Simulation summary

formula & space group & system & method & remark & result & measured \\
\hline
SnSi$_{5}$C$_{6}$ & Pm, monoclinic & (001) in-plane biaxial strain of -1.5% & GGA-PBEsol & - & longest C–neighbour distance in the first coordination sphere 2.125 angstrom & - \\
Ni2Cu5 & C2/m & +2.4% biaxial strain in the (001) plane & EAM (force field) & - & cell volume per atom 12 Å3/atom & - \\
GaIn$_{4}$PAs$_{4}$ & I4mm, tetragonal & -1.5% strain applied along the [100] axis & PET-OMat-S (machine-learned potential) & - & cell volume per atom 23 Å3/atom & - \\
HgLi$_{2}$Si$_{2}$O$_{6}$ & R$\bar{3}$, rhombohedral & - & HSE06@PBE & - & computed energy band gap 3.1 eV & - \\
NbZrSr$_{2}$O$_{6}$ & P4/mmm, tetragonal & initial space group P4/mmm & AM05 & - & electronic density of states near the Fermi level (within about 0.2 eV) 0.209 states/eV per atom & - \\
Pb3Zr2SnO9 & P4mm & on the lattice of Pb3Ti2SnO9 & GGA-PBEsol & - & mean nearest-neighbour (NN) spacing 2.087 angstrom; mean first-shell distance ⟨R⟩ for the Zr site 2.020 angstrom & - \\
Ga$_{3}$In$_{2}$N$_{2}$As$_{3}$ & Imm2, orthorhombic & +0.5% strain applied along the [100] axis & GGA-PBE & - & energy relative to the unstrained structure 0.163 meV/atom; uniaxial stress (+ tensile, − compressive) 0.548 GPa & - \\
Al$_{6}$GaPAs$_{6}$ & Imm2, orthorhombic & - & PET-OMAD-S+D3(BJ) (machine-learned potential) & - & compression modulus 74 GPa & - \\
Mg2HfO4 & Imma & - & DFT-LDA & - & cell volume per atom 11 Å3/atom & - \\
NiPt$_{2}$Co & Cmmm, orthorhombic & +1.5% (100) biaxial strain, out-of-plane dimension fixed & GGA-PBEsol & not the ground state & electronic density of states near the Fermi level (within about 0.4 eV) 1.589 states/eV per atom; maximum site-projected spin moment 1.880 Bohr magnetons; energy relative to the unstrained structure 9.674 meV/atom; mean in-plane normal stress in the tension-positive convention 7.837 GPa & - \\
TaTiO$_{4}$ & Cmc2$_{1}$, orthorhombic & pressurized to 5 GPa & r2SCAN meta-GGA & - & computed energy band gap 0.0 eV & - \\
PbO-type iron telluride & - & - & rev-vdW-DF2 & - & volumetric mass density 7.204 g/cc; mean nearest-neighbour (NN) spacing 2.566 angstrom; a 3.617 angstrom; length of lattice vector c 6.463 angstrom; avg. NN distance at the Te site (4 neighbors) 2.573 angstrom & density 6.8 g/cm³ (tetragonal, 298 K), a = 3.81, c = 6.276 Å (powder X-ray diffraction) \\
VNbTaN$_{3}$ & P$\bar{6}$, hexagonal & (11$\bar{2}$0) in-plane biaxial strain of +2% & GGA-PBE & doubtful & electronic density of states near the Fermi level (within about 0.2 eV) 0.200 states/eV per atom & - \\
rock-salt CsF & Fm-3m & - & PBE+D3(BJ) & without LO-TO splitting & ω$_{max}$(Γ) 112 1/cm & CsF (Fm-3m): highest zone-centre phonon 127 cm⁻¹ (film, far-infrared transmission) \\
CsCl-type MgPd & Pm-3m & +3% uniaxial strain along [001], other dimensions held & AM05 & doubtful & mean Fermi velocity ⟨v$_{F}$⟩ 6.564 10⁵ m/s; energy relative to the unstrained structure 3.423 meV/atom & - \\
GeBi$_{2}$SeTe$_{3}$ & - & atomically thin sheet & GGA-PBE & doubtful & ionization potential 4.5 eV & - \\